Computed values

Crystal & Space group & System & Method & Result & observed \\
\hline
Ga2AlSb3 & Pmm2 & - & LDA & computed band gap 0.23 eV & - \\
RaS$_3$Sr$_2$ & P$\bar{3}$m1 & - & r2SCAN & V/N 30.3 A^3/atom & - \\
InZrTe & P4/nmm & - & r²SCAN+SOC & ΔE$_f$ -0.38 eV per atom & - \\
Cu6In2N & Fm-3m & - & SG4 & V/N 13.0 A^3/atom & - \\
As$_2$MgO$_6$ & P$\bar{3}$1m & - & GW (G0W0 from r²SCAN) & computed smallest direct gap 6.214 eV & - \\
AuO$_4$Sr$_2$ & I4/mmm & on the lattice of Sr2CuO4 & HSE06 & near-Fermi-level density of states (DOS, window half-width ≈ 0.2 eV) 0.067 states/eV per atom & - \\
potassium tungstate (K$_2$WO$_4$) & Fd$\bar{3}$m & - & PBEsol & static dielectric constant ε$_0$ 6.1 & - \\
AgCo$_3$Ni$_2$ & P4/mmm & - & HSE06 & V/N 12.6 A^3/atom & - \\
SrSi2 & R-3m & - & PBEsol & V/N 23.5 A^3/atom & SrSi2 (P4332): volume 23.26 Å³/atom (diffraction) \\
BaGeMn & P4/nmm & -1% biaxial strain in the (100) plane & PBEsol & magnetic moment 0.76 Bohr magnetons per atom & - \\
LuAgF4 & P4/mmm & - & PBEsol & lowest ω$_{opt}$(Γ) (< 0 if imaginary) 72.69 cm^-1; mean electronic dielectric constant ε$_∞$ 2.815; threshold energy for strong absorption (10 per micrometer) 5.726 eV; power reflection coefficient at 589 nm 7.036 %; refractive index at 589 nm 1.722; 589 nm extinction coefficient 0.000 & - \\
S$_3$SeSi$_4$Zr$_4$ & I4mm & - & PET-OMAD-S (machine-learned potential) & arithmetic mean of the Voigt and Reuss shear moduli 80.28 GPa; Young's modulus E in the Hill approximation 198.5 GPa; highest phonon frequency at q = 0 for the cell used in the calculation 384.2 cm^-1; mixing enthalpy with respect to P4/nmm ZrSiS and P4/nmm ZrSiSe 9.210 meV atom⁻¹; ν (Hill average) 0.236; speed of sound (longitudinal, polycrystalline) 6.602 km/s & - \\